Computed values

## lonsdaleite silicon, (11-20) surface plane, slab thickness 3.8 Å, H-passivated
DFT-PBE results
remark: doubtful: it includes the strain energy of another functional's geometry
surface energy referenced to the bulk and molecular H2: 0.149 J m-2

## RhMnAs [#189], substitutional copper on the rhodium site, with 16.7% copper
DFT (LDA) results
density of electronic states g(E) within roughly 0.4 eV on either side of the Fermi level: 0.598 states/eV per atom
electron spin polarization in an energy window around E_F: -44.88 %
net spin magnetisation per cell: 17.89 Bohr magnetons
largest on-site spin moment: 3.060 Bohr magnetons

## InAlPAs [R3m], (11-20) surface, 6.1 Å film
DFT-r2SCAN results
remark: doubtful: it includes the strain energy of another functional's geometry
γ_surf: 0.79 J m-2

## rock-salt GaN [Fm-3m], (001) surface, 8.5 Å film
DFT-PBE results
conduction band minimum below the vacuum level: 4.45 eV
experiment: GaN (P63mc): electron affinity 4.1 eV

## GaInPSb [#156], (11-20) surface plane, film 8.4 angstroms in thickness
HSE06+D3(BJ) results
E_vac − E_VBM: 5.34 eV

## BiCoZr [#216]
DFT-PBE results
average volume per atom: 20.0 Å^3/atom

## In2Ni3Sb2, (001)-oriented film, about 10 Å thick, orientation given in the ordered crystal's axes, with gold in place of the outermost nickel
DFT-PBE results
remark: doubtful: the average over energy may be far from the value at the Fermi level itself, and can even change the other way
density of electronic states g(E) within roughly 0.2 eV on either side of the Fermi level: 0.537 states/eV per atom

## zirconia (ZrO2), (100)-oriented film, about 9 Å thick, with hafnium in place of the outermost zirconium
DFT-PBE results
calculated smallest valence-to-conduction band gap at the same k-point: 3.275 eV

## NaAg2SbS4 [I-42m], (100) surface, 6.1 Å film
DFT (LDA) results
E_vac − E_VBM: 5.41 eV

## wurtzite magnesium sulfide [#186], (10-10) surface plane, film 7.0 angstroms in thickness
LAK results
conduction band minimum below the vacuum level: 2.66 eV

## ZnMgSc4S8 [#216]
DFT-PBEsol results
mass per unit volume: 3.024 g/cc
average nearest-neighbor distance: 2.430 Å
a: 10.49 Å
average distance d_avg from Zn to the 4 nearest atoms: 2.353 Å
average distance d_avg from Mg to the 4 nearest atoms: 2.416 Å

## VNbTaCN2 [#6]
DFT-PBE results
density of electronic states g(E) within roughly 0.4 eV on either side of the Fermi level: 0.296 states/eV per atom

## lithium borocarbide (LiBC) [#194], (11-20) surface plane, film 8.2 angstroms in thickness
PBE0@PBE results
E_vac − E_VBM: 5.21 eV

## theta-alumina, (100) surface plane, film 11.6 angstroms in thickness
HSEsol results
E_vac − E_VBM: 8.29 eV

## GaCaGe [#194], substitutional silicon on the germanium site, 1 out of 12
DFT-PBEsol results
substitution energy E_sub: 0.28 eV

## lithium aluminide (LiAl) [#166], neutral lithium-on-aluminum antisite, +2% biaxial strain in the (111) plane, 32-atom supercell
DFT-PBEsol results
density of electronic states g(E) within roughly 0.4 eV on either side of the Fermi level: 0.174 states/eV per atom

## NbZrC2 [#166], neutral niobium vacancy defect, periodic cell with 28 atoms
DFT-r2SCAN results
density of electronic states g(E) within roughly 0.4 eV on either side of the Fermi level: 0.243 states/eV per atom

## RuNiSi4 [P4/mmm], (101) surface, 9.5 Å film
DFT-PBEsol results
γ_surf: 1.39 J m-2

## CaH2O2 [#164], ultrathin sheet, 1L nanosheet
DFT (LDA) results
calculated smallest valence-to-conduction band gap at the same k-point: 4.450 eV

## CsKMnH6 [F-43m], Cr substituting for Mn, 1 in 4
DFT-PBEsol results
a: 8.524 Å
average of the 6 shortest interatomic distances from the doping site: 1.693 Å
volume change per atom: 0.122 %

## lead sulfide (PbS), (001)-oriented film, slab thickness of about 15 Å
DFT-PBE results
conduction band minimum below the vacuum level: 3.39 eV

## monoclinic calcium carbide-II
PET-OMat-S (machine-learned potential) results
average volume per atom: 16.2 Å^3/atom
experiment: CaC2 (P-1): volume 16.32 Å³/atom (diffraction)

## MnCoB2 [Pmc21]
DFT-PBEsol results
formation enthalpy: -0.46 eV per atom

## ZnSnSe2 [#160]
DFT-PBE results
orientationally averaged effective hole mass (harmonic average): 0.271 m₀

## D022 Pd3Ta [#139], (100) surface plane, film 5.9 angstroms in thickness
EAM (force field) results
γ_surf: 1.62 J m-2

## In6PAs5 [#1], neutral phosphorus-on-arsenic antisite (site 1 of 5), relative to the pure elements, supercell of 24 atoms
PET-OMat-S (machine-learned potential) results
defect formation energy: 0.05 eV

## GeSb2Se2Te2 [#160]
MS2 results
remark: doubtful
electron band mass: 0.14 m₀

## SnGe3 [#12]
DFT-PBEsol results
a: 13.87 Å
lattice parameter b: 4.147 Å
lattice constant c: 7.268 Å
mass per unit volume: 5.430 g/cc
average nearest-neighbor distance: 2.519 Å
lattice parameter β (conventional cell): 99.93 °

## AlIn4P5 [#160]
PET-OMat-S (machine-learned potential) results
elastic stiffness coefficient c44: 29.55 GPa

## InGaSSe [R3m]
PBE+D3 results
VRH shear modulus G: 17.32 GPa
Young's modulus E in the Hill approximation: 43.34 GPa
elastic stiffness coefficient c11: 78.30 GPa
elastic stiffness coefficient c12: 22.71 GPa
elastic stiffness coefficient c13: 12.53 GPa

## InAl3Sb4 [#215], neutral indium vacancy defect, relative to the pure elements, supercell of 32 atoms
DFT-PBEsol results
defect formation energy: 2.10 eV

## HfTa3Se5O3 [Pmm2]
DFT-PBEsol results
average distance d_avg from Se to the 3 nearest atoms: 2.572 Å